Task: estimate the r2SCAN meta-GGA result for CaCo2Si3 in Cmcm.
Answer: ΔEf -0.51 eV per atom

Q: What does r2SCAN meta-GGA give for Ti6PtAu in #200?
A: The net spin moment is 0.00 Bohr magnetons per atom.

Q: What does GW (G0W0@r²SCAN) give for 2H-WS2 in P63/mmc (start: r²SCAN)?
A: The calculated bandgap energy is 1.56 eV.
In the lab, it shows a band gap of 1.49 eV (scanning tunnelling spectroscopy).

Q: What does r²SCAN, from the Fermi surface give for Mn2Co3Ge in #164?
A: The mean intraband plasma frequency is 2.91 eV.

Task: estimate the r2SCAN meta-GGA result for Pt2MnAl in #139.
Answer: shear modulus 79 GPa and Young's modulus E 208 GPa

Q: What does r²SCAN+rVV10 give for 1T-TiSeS in P3m1?
A: The calculated density is 4.25 g/cm³, the energy relative to competing phases is -3 meV/atom, the energy of cohesion is 4.98 eV per atom and the DOS at the Fermi level is 0.11 per eV per atom.

Q: What does RPBE give for the Mn4Fe3Al (111) surface in #69 (slab: large)?
A: The *OH adsorption energy ΔE from RPBE is -0.76 eV.

Q: What does r²SCAN+U give for Ni2V4O9 in Cc?
A: The ΔEf is -2.14 eV per atom.